Calculated properties

In the lab, unstrained ZnO (P63mc) shows a band gap of 3.37 eV (300 K). PBEsol predicts that zincite (zinc oxide) (under uniaxial strain of -1% in the [0001] direction) has a calculated direct gap E_g,dir of 0.702 eV.

HSE06@PBE predicts that MgHg2Te3 (space group I-4m2) has a calculated direct gap E_g,dir of 0.911 eV.

In experiments on unstrained MgO (magnesia, Fm-3m), the band gap is 7.8 eV. GW (G0W0@PBE) gives B1 magnesium oxide ((001)-plane biaxial strain: -2.4%) a calculated direct gap E_g,dir of 7.486 eV.

Experimentally, BaCd2P2 (P-3m1) has a band gap of 1.46 eV (powder, photoluminescence). PBEsol+SOC gives BaCd2P2 (space group P-3m1) a calculated direct gap E_g,dir of 0.799 eV.